BP in I-4m2, neutral P vacancy, under +1.6% of biaxial strain in the (001) plane, 32-atom cell / HSE03 / calculated widest gap in the density of states around E_F 0.722 eV / calculated energy gap between occupied and unoccupied states 0.000 eV / net spin magnetic moment per cell 1 μB / largest on-site spin moment 0.095 μB; vs experimental value: undoped BP (zinc blende, F-43m): band gap = 2.0 eV
m-HfO2 / mBJ / calculated widest gap in the density of states around E_F 5.612 eV / calculated energy gap between occupied and unoccupied states 5.612 eV; vs experimental value: band gap = 5.8 eV (monoclinic)
Ge3Si in P3m1, no. 156 / LAK / calculated widest gap in the density of states around E_F 0.572 eV / calculated energy gap between occupied and unoccupied states 0.572 eV
Co3Li4OF8 in Cm, no. 8, substitutional Fe impurity at the Co site (site 2 of 3), 1 out of 9 / DFT (r2SCAN) / calculated widest gap in the density of states around E_F 0.609 eV / calculated energy gap between occupied and unoccupied states 0.460 eV
WMoS4, Se substituting for S (next to 1 Mo and 2 W) in a sheet, 1 in 24 / DFT (r2SCAN) / calculated widest gap in the density of states around E_F 1.757 eV / calculated energy gap between occupied and unoccupied states 1.757 eV
PdSeS in P2_1/c, no. 14 / TASK / calculated widest gap in the density of states around E_F 0.246 eV / calculated energy gap between occupied and unoccupied states 0.246 eV; vs experimental value: PdSeS (PdS2 type): band gap = 0.65 eV
Cd2CaAs2 in P-3m1, no. 164, neutral Ca monovacancy, 30-atom supercell / DFT (PBE) / calculated widest gap in the density of states around E_F 0.275 eV / calculated energy gap between occupied and unoccupied states 0.000 eV
cubic ZrBaO3 in Pm-3m, no. 221, neutral Ba monovacancy, 40-atom supercell / hybrid DFT (HSE06) / calculated widest gap in the density of states around E_F 4.087 eV / calculated energy gap between occupied and unoccupied states 0.000 eV / largest on-site spin moment 0.116 μB; vs experimental value: undoped ZrBaO3 (Pm-3m): band gap = 4.97 eV (powder, 295 K, diffuse reflectance)
SnGe3O8 in P2 / HSE06@PBE / calculated widest gap in the density of states around E_F 3.482 eV / calculated energy gap between occupied and unoccupied states 3.482 eV
CdMgTe2 in P3m1, no. 156, neutral Cd on the Mg site, 36-atom supercell / HSE06@PBE / calculated widest gap in the density of states around E_F 2.138 eV / calculated energy gap between occupied and unoccupied states 2.138 eV
MoN2 in P6_3/mmc, no. 194, substitutional Nb impurity at the Mo site, 1 out of 8 / DFT (PBE) / calculated widest gap in the density of states around E_F 0.853 eV / calculated energy gap between occupied and unoccupied states 0.000 eV
Zn3Cd2Se3Te2 in Cm, no. 8 / hybrid DFT (HSE06) / calculated widest gap in the density of states around E_F 0.949 eV / calculated energy gap between occupied and unoccupied states 0.949 eV
MgSiO3 in P-1, no. 2, substitutional Li impurity at the Mg site, 1 out of 6 / DFT (PBE) / calculated widest gap in the density of states around E_F 4.528 eV / calculated energy gap between occupied and unoccupied states 0.000 eV; vs experimental value: undoped MgSiO3 (enstatite, Pbca): band gap = 8.8 eV (300 K, normal-incidence specular reflectance)
Ga3InS4 in P3m1, no. 156, substitutional Cl impurity at the S site (site 1 of 4), with 2.78% chlorine / HSEsol / calculated widest gap in the density of states around E_F 1.733 eV / largest on-site spin moment 0.047 μB
AgP2BiSe6, neutral P-on-Se antisite (3-fold site) in a sheet, 30-atom cell / hybrid DFT (HSE06) / calculated widest gap in the density of states around E_F 1.333 eV / calculated energy gap between occupied and unoccupied states 0.680 eV / largest on-site spin moment 0.183 μB
Al5P2As2Sb in Imm2, no. 44, neutral P monovacancy (site 2 of 2), 30-atom supercell / PBE0 (remark: doubtful: a missing or small moment may come from starting with too little spin, or none) / calculated widest gap in the density of states around E_F 0.832 eV / calculated energy gap between occupied and unoccupied states 0.000 eV / net spin magnetic moment per cell 0.000 μB / largest on-site spin moment 0.000 μB
GaIn5N6 in P3m1, no. 156 / mBJ / calculated widest gap in the density of states around E_F 0.956 eV / calculated energy gap between occupied and unoccupied states 0.956 eV
Ge3SiO8 in R-3, no. 148 / DFT (LDA) / calculated widest gap in the density of states around E_F 1.711 eV / calculated energy gap between occupied and unoccupied states 1.711 eV
beta-Si3N4 in P6_3/m, no. 176 / DFT (PBE) / calculated widest gap in the density of states around E_F 4.250 eV / calculated energy gap between occupied and unoccupied states 4.250 eV; vs experimental value: Si3N4 (amorphous): band gap = 5.0 eV (stoichiometric)
KH2PO3Te in Cm, no. 8, substitutional As impurity at the P site, 1 out of 4 / HSE06@PBE / calculated widest gap in the density of states around E_F 3.095 eV / calculated energy gap between occupied and unoccupied states 3.095 eV
SrCaTi2O6 in I-42m, neutral Ti-on-Ca antisite, 40-atom cell / HSEsol (remark: doubtful: the moment doesn't fit the electron count, so bands are partly filled on this k-mesh) / calculated widest gap in the density of states around E_F 2.326 eV / calculated energy gap between occupied and unoccupied states 0.000 eV / net spin magnetic moment per cell 1 μB / largest on-site spin moment 0.706 μB
Zn3MgO4 in I-42m, no. 121, substitutional In impurity at the Zn site (site 2 of 2), 1 out of 12 / DFT (PBE) / calculated widest gap in the density of states around E_F 0.982 eV / calculated energy gap between occupied and unoccupied states 0.000 eV; vs experimental value: Mg0.25Zn0.75O (alloy, wurtzite, P63mc): band gap = 3.8 eV (film, 300 K, optical absorption)
Na3AsSe3 in P2_13, no. 198, substitutional S impurity at the Se site, 1 out of 12 / DFT (LDA) / calculated widest gap in the density of states around E_F 1.927 eV / calculated energy gap between occupied and unoccupied states 1.927 eV
CeTh2O6 in Immm, no. 71 / B3LYP / calculated widest gap in the density of states around E_F 3.829 eV / calculated energy gap between occupied and unoccupied states 3.829 eV
Ga4Se3S in P3m1, no. 156, substitutional Si impurity at the Ga site (site 3 of 4), with 25% silicon / DFT (r2SCAN) (remark: doubtful) / calculated widest gap in the density of states around E_F 0.496 eV
3R-GaAgO2, neutral O interstitial, 28-atom supercell / rSCAN / calculated widest gap in the density of states around E_F 0.549 eV / calculated energy gap between occupied and unoccupied states 0.549 eV; vs experimental value: undoped GaAgO2 (α, delafossite, R-3m): band gap = 2.38 eV
Mo2K3O7I in P6_3/mmc, no. 194, substitutional W impurity at the Mo site, 1 out of 4 / HSE06@PBE / calculated widest gap in the density of states around E_F 4.181 eV / calculated energy gap between occupied and unoccupied states 4.181 eV
SnGe3Se8 in P-4, no. 81, substitutional Bi impurity at the Ge site (site 1 of 2), 1 out of 6 / HSEsol (remark: doubtful: a missing or small moment may come from starting with too little spin, or none) / calculated widest gap in the density of states around E_F 0.367 eV / calculated energy gap between occupied and unoccupied states 0.000 eV / net spin magnetic moment per cell 0.000 μB / largest on-site spin moment 0.000 μB
wurtzite CdS in P63mc, Mg substituting for Cd, 1 in 18 / DFT (r2SCAN) / calculated widest gap in the density of states around E_F 1.746 eV / calculated energy gap between occupied and unoccupied states 1.746 eV; vs experimental value: undoped CdS (greenockite, P63mc): band gap = 2.4 eV
Mg6SeSTe4 in C2/m, no. 12, neutral Mg monovacancy (site 1 of 2), 36-atom supercell / PBE0 / calculated widest gap in the density of states around E_F 1.109 eV / calculated energy gap between occupied and unoccupied states 0.467 eV
Na3OCl in Pm-3m / DFT (PBE) / calculated widest gap in the density of states around E_F 2.345 eV / calculated energy gap between occupied and unoccupied states 2.345 eV
HfGe2Si3N8 in C2, no. 5, neutral Ge monovacancy, 28-atom supercell / DFT (r2SCAN) / calculated widest gap in the density of states around E_F 1.230 eV / calculated energy gap between occupied and unoccupied states 1.230 eV